CHGNet 0.3.0 (machine-learned potential) predicts that La₂Zr₂O₇ (No. 227) (-1% biaxial strain in the (001) plane) has a volume of 14.5 Å³/atom. When unstrained La2Zr2O7 (Fd-3m) is measured, the volume is 14.26 Å³/atom (diffraction).